Formula & Space group & System & Method & Remark & Result & measured \\
\hline
KBiHf₂O₆ (potassium bismuth hafnium oxide) & Pmm2 & -3% uniaxial strain along [010] & r²SCAN & - & lattice constant a 4.103 Å; lattice parameter b 8.028 Å; lattice parameter c 4.196 Å; ρ 8.424 g cm⁻³; average nearest-neighbor distance 2.123 Å; d_min(Hf–first shell) 1.976 Å & - \\
GeHfO4 & P63mc & - & HSE06@PBE & - & computed direct band gap 6.268 eV & - \\
nickelous oxide & P6₃/mmc & - & PBE & - & computed direct band gap 0.819 eV & NiO (R-3m): band gap 4.0 eV (powder, O K-edge x-ray emission and absorption) \\
HfCrTiN₃ (hafnium chromium titanium nitride) & Imm2 & - & PBE & - & net spin moment 0.3 μB per atom & - \\
Ge1 O6 Si2 & C2 & -2.4% uniaxial strain along [001], other dimensions held & HSE06@PBE & - & computed energy gap 6.5 eV & - \\
MnRhSi (manganese rhodium silicide) & Pnma & - & PBEsol & - & density of states N(E) averaged over approximately EF ± 0.4 eV 0.587 states/eV per atom; near-EF spin polarization -25.98 %; largest local spin magnetic moment μ_spin 3.180 Bohr magnetons & - \\
gamma-dicobalt silicate & - & -3% biaxial strain in the (001) plane & LDA & - & near-EF spin polarization -98.86 %; largest local spin magnetic moment μ_spin 2.590 Bohr magnetons & unstrained Co2SiO4 (Pnma): ordered moment 3.87 μB (single crystal, for Co, 2.5 K, Co1 (4a) site, neutron diffraction) \\
Ni₄O₅ (nickel oxide) & Cmcm & - & PBEsol & - & density of states N(E) averaged over approximately EF ± 0.4 eV 0.745 states/eV per atom; near-EF spin polarization -2.06 %; largest local spin magnetic moment μ_spin 0.503 Bohr magnetons & - \\
Ru-Co-Ni compound Ru₂CoNi & P2/m & - & PBEsol & doubtful & net spin moment 0.6 μB per atom & - \\
nickel & - & - & PBE & - & mean atomic volume 11 Å³/atom & volume 10.94 Å³/atom (293 K, diffraction) \\
cubic titanium(IV) oxide & Fm3̄m & - & rSCAN & - & computed direct band gap 2.219 eV & TiO2 (anatase, I41/amd): smallest direct gap 3.5 eV \\
ZrTi₂NbSi₈ (zirconium titanium niobium silicide) & Pm & - & PET-OMAD-S (machine-learned potential) & - & compression modulus 136 GPa & - \\
Mg2 S1 Te1 & P4/mmm & at 8 GPa & GLLB-SC & doubtful & hole effective mass (harmonic mean over directions) 0.409 m0 & - \\
caesium & Fm3̄m & - & MACE-MPA-0 (machine-learned potential) & - & mean atomic volume 132 Å³/atom & Cs (Im-3m): volume 110.45 Å³/atom (5 K, diffraction) \\
Mo₂GaC MAX phase & P6₃/mmc & -1.2% biaxial strain in the (0001) plane & r2SCAN+rVV10 & - & computed energy gap 0.0 eV & unstrained Mo2GaC (P63/mmc): band gap 0 eV (a metal, no gap) \\
Ruddlesden–Popper KLaTiO₄ & - & +1.6% biaxial strain in the (001) plane, other dimensions held & r²SCAN & - & computed energy gap 2.8 eV & unstrained KLaTiO4 (P4/nmm): band gap 4.09 eV (powder) \\
As1 Cl2 P2 Sb1 & P6̄m2 & - & PBE+D3(BJ) & - & mean atomic volume 24 Å³/atom & - \\
As1 Ga7 P6 & Cm & - & PBE & - & hole effective mass (harmonic mean over directions) 0.201 m0 & - \\
sudburyite (palladium monoantimonide) & P6₃/mmc & - & PBE & - & mean atomic volume 21 Å³/atom & volume 20.10 Å³/atom (diffraction) \\
rocksalt carborundum & Fm3̄m & +1% biaxial strain in the (001) plane & GFN1-xTB (tight binding) & - & softest optical mode frequency at q = 0 (negative if unstable) 226.0 cm⁻¹ & - \\
germanium(IV) selenide & P3̄m1 & - & optB88-vdW & - & mean atomic volume 24 Å³/atom & - \\
MgZn3Se2Te2 & P3m1 & - & LDA & - & computed energy gap 0.8 eV & - \\
Pb₃ZnO₄ (lead zinc oxide) & Cm & - & r²SCAN & - & computed direct band gap 1.090 eV & - \\
MnCoNi2 & Pmmm & -2.4% biaxial strain in the (001) plane & LDA & not the ground state & net spin moment 0.5 μB per atom & - \\